Simulation summary

- As4Cu2La3Zn2 (P-3m1, No. 164): DFT-r2SCAN unscreened plasma energy of free electrons 2.96 eV, least unscreened plasma energy over polarisations 1.94 eV, lowest plasmon 14.09 eV, sunlight absorbed by an opaque piece 59 %, daylight through a 10 nm film 34 %, width of hyperbolic range 0.07 eV
- AlAu6Y2 (P-3m1, No. 164): DFT-r2SCAN unscreened plasma energy of free electrons 5.01 eV, least unscreened plasma energy over polarisations 4.88 eV, lowest plasmon 11.34 eV, plasmonic quality −ε1/ε2 at 633 nm 1.3, sunlight absorbed by an opaque piece 27 %, daylight through a 10 nm film 34 %
- PSi2Te3Th6 (C2/m, No. 12): r2SCAN+rVV10 unscreened plasma energy of free electrons 3.07 eV, least unscreened plasma energy over polarisations 1.83 eV, lowest plasmon 15.35 eV, sunlight absorbed by an opaque piece 54 %, daylight through a 10 nm film 51 %, width of hyperbolic range 0.53 eV
- AuRh2Sr6 (P-31m, No. 162): DFT-r2SCAN unscreened plasma energy of free electrons 2.20 eV, lowest plasmon 9.15 eV, plasmonic quality −ε1/ε2 at 633 nm 0.37, sunlight absorbed by an opaque piece 46 %, daylight through a 10 nm film 44 %, width of hyperbolic range 0.00 eV
- Ca2Pd3Pt6Sr (R-3m, No. 166): DFT-r2SCAN unscreened plasma energy of free electrons 3.58 eV, least unscreened plasma energy over polarisations 1.86 eV, plasmonic quality −ε1/ε2 at 633 nm 0.38, sunlight absorbed by an opaque piece 36 %, daylight through a 10 nm film 22 %, width of hyperbolic range 0.00 eV
- Ca2SnZn (Fm-3m, No. 225): DFT-r2SCAN unscreened plasma energy of free electrons 1.99 eV, lowest plasmon 11.68 eV, plasmonic quality −ε1/ε2 at 633 nm 0.30, sunlight absorbed by an opaque piece 37 %, daylight through a 10 nm film 33 %, mean interband ε2 from 800 to 2500 nm 50
- Sr2Rh3PtSb4 (P-4m2): DFT-r2SCAN unscreened plasma energy of free electrons 4.26 eV, least unscreened plasma energy over polarisations 2.70 eV, lowest plasmon 14.37 eV, plasmonic quality −ε1/ε2 at 633 nm 0.35, sunlight absorbed by an opaque piece 42 %, daylight through a 10 nm film 45 %
- Ba4CuPd3 (Pmm2, No. 25): DFT-r2SCAN unscreened plasma energy of free electrons 2.93 eV, least unscreened plasma energy over polarisations 2.61 eV, lowest plasmon 6.08 eV, sunlight absorbed by an opaque piece 54 %, daylight through a 10 nm film 39 %, width of hyperbolic range 0.00 eV
- Al4Ge2LaNi (R-3m, No. 166): DFT-r2SCAN unscreened plasma energy of free electrons 3.20 eV, least unscreened plasma energy over polarisations 2.40 eV, lowest plasmon 14.99 eV, sunlight absorbed by an opaque piece 51 %, daylight through a 10 nm film 22 %, width of hyperbolic range 0.00 eV
- Ca3MgAl3Ge2 (P-62m): DFT-r2SCAN unscreened plasma energy of free electrons 3.20 eV, lowest plasmon 13.50 eV, sunlight absorbed by an opaque piece 42 %, daylight through a 10 nm film 17 %, width of hyperbolic range 0.00 eV, mean interband ε2 from 800 to 2500 nm 28
- AuCa2In8 (P4/mmm, No. 123): DFT-r2SCAN unscreened plasma energy of free electrons 5.67 eV, least unscreened plasma energy over polarisations 4.91 eV, lowest plasmon 11.49 eV, plasmonic quality −ε1/ε2 at 633 nm 1.1, sunlight absorbed by an opaque piece 22 %, daylight through a 10 nm film 20 %
- D019 Al3La: DFT-r2SCAN unscreened plasma energy of free electrons 3.58 eV, least unscreened plasma energy over polarisations 2.70 eV, lowest plasmon 13.32 eV, plasmonic quality −ε1/ε2 at 633 nm 0.12, sunlight absorbed by an opaque piece 38 %, daylight through a 10 nm film 16 %
- Lu2Ni2In (Cmmm): DFT-r2SCAN unscreened plasma energy of free electrons 4.77 eV, least unscreened plasma energy over polarisations 2.90 eV, lowest plasmon 12.83 eV, plasmonic quality −ε1/ε2 at 633 nm 0.39, sunlight absorbed by an opaque piece 39 %, daylight through a 10 nm film 31 %
- ScCu6Si2 (P4/mmm): DFT-r2SCAN unscreened plasma energy of free electrons 5.75 eV, least unscreened plasma energy over polarisations 5.55 eV, lowest plasmon 16.54 eV, plasmonic quality −ε1/ε2 at 633 nm 0.67, sunlight absorbed by an opaque piece 34 %, daylight through a 10 nm film 39 %
- face-centered cubic Pb: DFT-r2SCAN unscreened plasma energy of free electrons 9.43 eV, lowest plasmon 12.53 eV, interband onset 0.69 eV, plasmonic quality −ε1/ε2 at 633 nm 0.41, sunlight absorbed by an opaque piece 23 %, daylight through a 10 nm film 14 % [measured: plasma energy = 7.36 eV (from a Drude fit to permittivity)]
- Au4Sn3Sr2Zn (P-4m2, No. 115): DFT-r2SCAN unscreened plasma energy of free electrons 4.94 eV, least unscreened plasma energy over polarisations 4.62 eV, lowest plasmon 11.38 eV, plasmonic quality −ε1/ε2 at 633 nm 0.17, sunlight absorbed by an opaque piece 37 %, daylight through a 10 nm film 25 %